Simulation summary

Formula & Symmetry & Case & Method & Remark & Result & experiment \\
\hline
Ti-Mn-Bi compound Ti$_{4}$MnBi$_{2}$ & I4/mcm, #140 & - & the RPA on formation and cohesion (on r2SCAN's orbitals) & - & cohesive energy E$_{coh}$ from ACFDT-RPA 3.95 eV atom⁻¹ & - \\
Pr$_{4}$AsS$_{3}$ & Pm-3m, #221 & - & r2SCAN+rVV10 & - & incompressibility 88 GPa & - \\
Ruddlesden-Popper Fe$_{2}$Sr$_{3}$O$_{6}$ & - & - & DFT-r2SCAN & - & mean atomic volume 13.7 Å^3/atom & - \\
Hg1 Sn1 Te4 Tl2 & I-42m & light: sun, lifetime: 1, gap: HSE06, bands: semilocal, shift: 0.17 & AMSET (on r2SCAN's bands) & with an input set by hand & electron drift mobility in the PV cell 188.1 cm²/(V s); hole mobility in the cell 26.5 cm²/(V s) & - \\
Ca-Pd compound CaPd$_{3}$ & Pm-3m, #221 & - & DFT-r2SCAN & - & ΔE$_{f}$ -0.53 eV atom⁻¹ & - \\
Ni$_{2}$Zn$_{3}$Si (nickel zinc silicide) & Fd-3m, #227 & - & DFT-r2SCAN & - & ΔE$_{f}$ -0.33 eV atom⁻¹ & - \\
Zr-Au compound Zr$_{5}$Au$_{3}$ & P4/mmm, #123 & - & DFT-r2SCAN & - & ΔE$_{f}$ -0.46 eV atom⁻¹ & - \\
WMnYKO$_{6}$ & P2$_{1}$, #4 & - & DFT-r2SCAN & - & incompressibility 110 GPa & - \\
BiSbTe$_{3}$ & R3m, #160 & - & the RPA on formation and cohesion (on r2SCAN's orbitals) & - & cohesive energy E$_{coh}$ from ACFDT-RPA 2.56 eV atom⁻¹; RPA energy of formation ΔE$_{f}$ -0.177 eV atom⁻¹ & - \\
Bi$_{2}$O$_{5}$S & P1, #1 & - & r2SCAN+rVV10 & - & total magnetic moment per atom 0.00 μ_B/atom & - \\
pyrochlore In$_{2}$Mn$_{2}$O$_{7}$ & - & - & r2SCAN+U & - & mean atomic volume 10.5 Å^3/atom & - \\
monoclinic K2TeBr6 & P21/c & - & DFT-HSE06 & - & calculated electronic band gap 2.76 eV & optical gap = 2.17 eV (optical) \\